WCl₃ (P6₃/mcm, no. 193) by r²SCAN+U+rVV10 -> cell volume per atom 25 Å3/atom
VRuPd2 (P4/mmm) by DFT (r2SCAN) -> shear modulus 104 GPa, E 266 GPa
AuAl₅Po₈ (P4̄2m, no. 111) by hybrid DFT (HSE06) -> theoretical smallest direct band-gap energy Eg,dir 0.69 eV
BiBO₃ (R3̄c, no. 167) by HSE06+D3 -> theoretical smallest direct band-gap energy Eg,dir 4.50 eV, theoretical energy gap including spin-orbit interaction 3.02 eV, density 6.95 g/cm3, E_hull (compound itself excluded from the hull) 33 meV atom⁻¹
La3GaSbN3 (P63/m), no spin by r²SCAN+rVV10 -> density 6.43 g/cm3, cohesive energy 5.31 eV atom⁻¹
Li₅Tl₂ (R3̄m, no. 166) by DFT (r2SCAN) -> density 5.68 g/cm3, E_hull (compound itself excluded from the hull) -3 meV atom⁻¹, cohesive energy 1.99 eV atom⁻¹, density of states at the Fermi energy 0.33 per eV per atom
SrCuScTe₃ (Cmcm, no. 63) by r²SCAN+rVV10 -> shear modulus 22 GPa, E 57 GPa
NaTaF6 (Fm-3m) by DFT-PBE -> density 3.42 g/cm3, cohesive energy 5.27 eV atom⁻¹
AgCrZrSe₄ (Imma, no. 74) by DFT (r2SCAN) -> magnetic moment per atom 0.0 Bohr magnetons per atom
HgCl (P21/c) by r²SCAN+rVV10 -> cell volume per atom 26 Å3/atom [measured: HgCl (I4/mmm): volume 27.35 Å³/atom (diffraction)]
Zr₃OS (Cmcm, no. 63) by DFT-PBE -> magnetic moment per atom 0.0 Bohr magnetons per atom
BaB₂O₄ (P2₁2₁2₁, no. 19) by DFT (r2SCAN) -> density 4.35 g/cm3, E_hull (compound itself excluded from the hull) 62 meV atom⁻¹, cohesive energy 6.52 eV atom⁻¹ [measured: BaB2O4 (β, R3c): density 3.849 g/cm³]
Li₂CrCl₄ (C2/m, no. 12) by r²SCAN+U -> density 2.48 g/cm3, E_hull (compound itself excluded from the hull) 7 meV atom⁻¹
LiPO₃ (I4̄2d, no. 122) by DFT (r2SCAN) -> formation energy -2.4 eV atom⁻¹ [measured: LiPO3 (monoclinic, P2/c): formation enthalpy -2.601 eV/atom (298 K)]
LuAuAl₂ (Cmcm, no. 63) by DFT (r2SCAN) -> formation energy -0.7 eV atom⁻¹
ZnIn₂Se₄ (I4̄, no. 82) by DFT (r2SCAN) -> cell volume per atom 27 Å3/atom [measured: volume 26.60 Å³/atom (diffraction)]
Ag4Fe3O7 (R-3) by r²SCAN+U (remark: the magnetic order is undecided) -> maximum local moment m_max 4.00 Bohr magnetons, μ0M 0.07 T, energy advantage of parallel spin alignment over the best alternative arrangement -9.3 meV per magnetic atom
LaWC2 (Cmcm) by DFT (r2SCAN) -> formation energy -0.2 eV atom⁻¹
LiTi2Ni3Sb3 (I-4m2) by DFT-PBE -> density 6.79 g/cm3, E_hull (compound itself excluded from the hull) -101 meV atom⁻¹, cohesive energy 4.41 eV atom⁻¹, density of states at the Fermi energy 0.08 per eV per atom
Ba₄ZrTi₃O₁₂ (P4mm, no. 99) by DFT (r2SCAN) -> cell volume per atom 14 Å3/atom
V₂O(PO₄) (Fddd, no. 70) by DFT-PBE -> incompressibility 162 GPa
NiZnGe (F4̄3m, no. 216) by a learned potential, quasi-harmonic to first order, on a structure that the potential relaxed and DFT didn't -> mean linear thermal expansivity at 300 K calculated with a machine-learned force field (MLFF) 13.3 ×10⁻⁶ K⁻¹, mean αL (ML potential, 300–1000 K) 13.9 ×10⁻⁶ K⁻¹, Grüneisen parameter γ at 300 K (MLIP) 1.75, MLIP-predicted isochoric thermal pressure coefficient at 300 K 4.64 MPa/K, lattice thermal expansion coefficient (1/a)(da/dT) at 300 K with an ML potential 13.3 ×10⁻⁶ K⁻¹, coefficient of thermal expansion in the b direction at 300 K calculated with a machine learning interatomic potential 13.3 ×10⁻⁶ K⁻¹
β-Hg₂MoO₄ by r²SCAN+rVV10 -> magnetic moment per atom 0.0 Bohr magnetons per atom
NaLi₂BiO₄ (P2/c, no. 13) by DFT (r2SCAN) -> formation energy -1.5 eV atom⁻¹